formula; space group; observed; method; bulk modulus [GPa]
NaPr9Si6O24S2; P3; -; r2SCAN; 113
Mn2GeO4; Imma; Mn2GeO4 (olivine, Pnma): bulk modulus = 123 GPa (powder, 300 K, high-pressure synchrotron x-ray diffraction); r2SCAN+U; 158
RaBON; R3c; -; r2SCAN+D4; 59
Zn3V5O15; P-1; -; r2SCAN+U; 98
lanthanum nickel silicide LaNi4Si; Cmmm; -; r2SCAN; 148
iron aluminum carbide Fe12Al4C3; Im-3m; -; r2SCAN; 156
La6Rh5 intermetallic; P-31m; -; LDA; 80
Cd6Si2As5I5; C2; -; r2SCAN+rVV10; 33
Ti2PSe2; R-3m; -; r2SCAN; 40
PdBe intermetallic; Pnma; -; r2SCAN; 178
3R-MoSe2; -; MoSe2 (2H, P63/mmc): bulk modulus = 45.7 GPa (high-pressure X-ray diffraction); r2SCAN+rVV10; 50
CaGe3; R-3m; -; r2SCAN+rVV10; 61
manganese nitride Mn3N4; Pnma; -; r2SCAN; 196
Ru2Pt; R-3m; -; r2SCAN; 310
elpasolite K2NaCrF6; -; -; r2SCAN+U; 52
Al2Nb3SeI13; P1; -; r2SCAN+rVV10; 16
barium scandium oxide Ba3Sc4O9; R-3; -; r2SCAN+rVV10; 135
CuAu3 intermetallic; I-43m; -; r2SCAN; 152
CsRbHf4Zr4N10; P2/m; -; r2SCAN; 170
gadolinium gallium oxide Gd24Ga8O47; Pm; -; r2SCAN; 140
copper beryllium germanide Cu29Be3Ge4; Cm; -; r2SCAN; 153
NaBa2La2Zn12 intermetallic; I4/mmm; -; r2SCAN; 28
TaNi2Pd intermetallic; P21/m; -; r2SCAN; 237
indium rhenium nitride InRe3N6; P-62m; -; r2SCAN; 198
LuSeCl; Pmmn; -; r2SCAN+D4; 27
NiBi intermetallic; Cmcm; -; LDA; 114
magnesium cobalt manganese oxide Mg8Co3Mn3O16; C2/m; -; r2SCAN+U; 155
gallium aluminum telluride GaAl3Te6; P1; -; r2SCAN; 26
Cu2HgSiTe3S; Cm; -; r2SCAN+rVV10; 60
Sc5Se6S2; P21; -; r2SCAN+rVV10; 50
TiGe6NbMoF24; P-1; -; r2SCAN+U+rVV10; 17
Ba3Y2Hf2Si16N28; P3m1; -; r2SCAN; 199